Compound, Symmetry, Theory, Remark, Formation energy [eV atom⁻¹], observed
Ba₃Ag₃Cd₂InGe₆, No. 22, PET-OMat-S (machine-learned potential), -, -0.4, -
SrCd₂Sn₂, No. 11, PET-OMat-S (machine-learned potential), -, -0.3, -
Hf₂SSe₃, No. 156, r2SCAN+D3(BJ), -, -1.6, -
TiPt2S2Se4, P3m1, r2SCAN+D3(BJ), -, -0.8, -
AuAlO₂, No. 160, RPA@r2SCAN, doubtful: it includes the strain energy of another functional's geometry, -1.5, -
ScZn₅, No. 191, r²SCAN, doubtful: it includes the strain energy of another functional's geometry, -0.3, -
Cd₂LuSbO₆, No. 12, AM05, doubtful: it includes the strain energy of another functional's geometry, -1.9, -
Fe4IrAl5, P4/mmm, SevenNet-l3i5 (machine-learned potential), -, -0.5, -
Mg₄CdZnS₆, No. 10, optB88-vdW, doubtful: it includes the strain energy of another functional's geometry, -1.3, -
K₂NbRuO₆, No. 225, r²SCAN, -, -2.1, -
UFeSn, P-62m, PET-OMat-S (machine-learned potential), -, -0.1, -
Cu₂CdPbSeS₃, No. 1, LDA, doubtful: it includes the strain energy of another functional's geometry, -0.4, -
InAl₅NAs₅, No. 156, r²SCAN, -, -0.4, -
AuHgGa₂, No. 63, r2SCAN+SOC, doubtful: it includes the strain energy of another functional's geometry, 0.0, -
Sr₃MgZr₄O₁₂, No. 111, HSE, -, -3.3, -
Sr₄AuCu₃, No. 25, r²SCAN, -, -0.2, -
tetragonal Pt₂Si, -, AM05, doubtful: it includes the strain energy of another functional's geometry, -0.8, "formation enthalpy = -190 kJ/mol (298.15 K, calorimetry)"
Sc₂PtAl₄Ge₂, No. 139, LDA, doubtful: it includes the strain energy of another functional's geometry, -0.7, -
Lu2TiNbO7, Cm, MACE-MPA-0 (machine-learned potential), -, -3.3, -
Ga4SnSb2Se, I-42m, SCAN, doubtful: it includes the strain energy of another functional's geometry, -0.2, -
YSeF, No. 12, HSE06+D3(BJ), doubtful: it includes the strain energy of another functional's geometry, -3.1, -
Ta₄Si₃P, No. 166, GGA-PBEsol, -, -0.2, -
Cu₂NI, No. 187, SevenNet-0 (machine-learned potential), -, 0.8, -
SrAu₃Sn, No. 129, r²SCAN, -, -0.5, -
WPdNi₂Ge₂, No. 99, PET-OMat-S (machine-learned potential), -, -0.1, -
PbSn₂HgTe₄, No. 65, PET-MAD-S 1.6 (machine-learned potential), -, -0.3, -
SiGe₅, No. 11, TM, doubtful: it includes the strain energy of another functional's geometry, 0.0, -
Ag₃SO₄F, No. 215, HSE, -, -1.0, -
PbHg₂ZnTe₄, No. 160, mBEEF, doubtful: it includes the strain energy of another functional's geometry, -0.3, -
MoPd, No. 51, optB88-vdW, doubtful: it includes the strain energy of another functional's geometry, 0.0, -
Ca2FeIr4Ge3, P-4m2, LAK, doubtful: it includes the strain energy of another functional's geometry, -0.6, -
Al4SnSiTe2, I-4, GGA-PBEsol, -, -0.1, -